BeSiN2 (space group Pmc21, No. 26)
functional: HSE06
theoretical E_gap: 5.62 eV

Nd2O2S (space group P-3m1, No. 164)
functional: PBE
remark: 4f levels left out
theoretical E_gap: 2.86 eV
measured: optical gap = 4.28 eV (at an unstated temperature)

SrCuSeF (space group P4/nmm, No. 129)
functional: HSE06
theoretical E_gap: 2.58 eV
measured: SrCuSeF (P4/nmm): optical gap = 2.8 eV (at an unstated temperature, by optical transmission, on a film)

CrF2 (space group Pbam, No. 55)
functional: r2SCANh
theoretical E_gap: 3.72 eV

Zn2Fe2O5 (space group P63/mmc, No. 194)
functional: r2SCAN+U
theoretical E_gap: 1.24 eV

AgPdO2 (space group P2/m, No. 10)
functional: r2SCAN+rVV10
theoretical E_gap: 0.20 eV

KSrSb (space group P63/mmc, No. 194)
functional: HSE06
theoretical E_gap: 1.07 eV

PrBi2O4Cl (space group P4/mmm, No. 123)
functional: HSE06
remark: 4f levels left out
theoretical E_gap: 2.18 eV

KAs4O6I (space group P6/mmm)
functional: PBE
theoretical E_gap: 2.40 eV

Mn2(CO3)(SeO3) (space group Pmc21)
functional: r2SCAN+U
theoretical E_gap: 4.02 eV

B2O3 (space group Cc)
functional: HSE06
theoretical E_gap: 8.09 eV
measured: B2O3 (amorphous): optical gap = 7.2 eV

cubic Pb2MgWO6
functional: DD-r2SCANH with spin-orbit coupling
theoretical E_gap: 3.83 eV

RbCaSb (space group P63/mmc)
functional: HSE06
theoretical E_gap: 0.90 eV

YOI (space group P4/nmm, No. 129)
functional: HSE06+D3
theoretical E_gap: 4.40 eV

CsSmO2 (space group P63/mmc, No. 194)
functional: r²SCAN
remark: 4f levels left out
theoretical E_gap: 3.36 eV

PdSeCl (space group C2/m, No. 12)
functional: r2SCAN+rVV10
theoretical E_gap: 0.61 eV